* LiCa9PbCuNi4Si8O32 (P1): DFT-r2SCAN magnetization M 0.0 μB/atom
* Y7Th2C3N3F6 (Cm): DFT-r2SCAN K0 134 GPa
* Ag2CuAsS4 (I-4): DFT-r2SCAN magnetization M 0.0 μB/atom
* Mn2CoSb (P4/nmm): DFT-r2SCAN magnetization M 0.5 μB/atom [observed: Mn2CoSb (F-43m): saturation moment per atom 0.98 μB (polycrystal, 5 K, SQUID)]
* NaGeP (R3m): HSE06+D3 magnetization M 0.0 μB/atom
* PrIrSi (P4/nmm): DFT-r2SCAN (remark: 4f moments left out) magnetization M 0.0 μB/atom
* Ge6Si3P4S12 (P-43m): DFT-r2SCAN average volume per atom 50 Å3/atom
* Rb5Ce2GdS8 (rubidium cerium gadolinium sulfide) (C2/m): r²SCAN+rVV10 shear modulus μ 20 GPa, modulus of elasticity in tension 52 GPa
* GeSeF2(010) surface (Pna21): DFT-r2SCAN surface energy γ 0.1 J/m^2
* AgTcO3 (silver technetium oxide) (R-3c), (01-18) surface plane: DFT-r2SCAN vacuum work function 5.0 eV
* Lu2NiGe6 (lutetium nickel germanide) (C2/m): BEEF-vdW average volume per atom 19 Å3/atom
* ZnAl intermetallic (R-3m): DFT-r2SCAN formation energy with respect to competing phases 22 meV per atom, DOS at EF 0.29 per eV per atom
* Co2VAl intermetallic (Fm-3m), (331) surface plane: DFT-r2SCAN surface energy γ 3.0 J/m^2
* kukharenkoite-(La) (Ba2La(CO3)3F): a fit to the RPA's screening (on r²SCAN's bands) inverse screening radius 1.42 Å⁻¹
* SrBe2P2 (strontium beryllium phosphide) (I4/mmm): r²SCAN+rVV10 average volume per atom 17 Å3/atom
* ZnSc4Hf(AsO4)6 (Imm2): DFT-r2SCAN mass per unit volume 5.05 g cm⁻³, formation energy with respect to competing phases 18 meV per atom, crystal binding energy relative to isolated atoms 5.34 eV/atom
* Sm2SnSb (samarium tin antimonide) (R-3m): DFT-r2SCAN (remark: 4f levels left out) calculated band-gap energy 0.0 eV
* TaFeSn intermetallic (F-43m): DFT-r2SCAN max. atomic moment 1.60 Bohr magnetons, saturation magnetic polarisation Js 0.22 T, abs((N_↑ − N_↓)/(N_↑ + N_↓)) at EF 100 %, E(lowest non-FM order) − E(FM) 19 meV per magnetic atom
* Ac3BeN3 (actinium beryllium nitride) (P4/mmm): DFT-r2SCAN shear modulus μ 55 GPa, modulus of elasticity in tension 140 GPa
* Tl2Ni3Fe3Te6 (thallium nickel iron telluride) (P-6): r²SCAN, with faces that a learned potential relaxed and DFT didn't formation energy of a 5 nm nanoparticle from MLIP-relaxed slabs (no DFT relaxation) -0.092 eV/atom
* Cs2Pb2O3 (cesium lead oxide) (Pnma): DFT-HSE06 average volume per atom 29 Å3/atom
* NaMoO3 (sodium molybdenum oxide) (Im-3): DFT-r2SCAN magnetization M 0.0 μB/atom
* TlSnNb2S4 (P-6m2): r²SCAN+rVV10 formation energy per atom -1.0 eV/atom
* Y2PtGe (Amm2): DFT-r2SCAN K0 97 GPa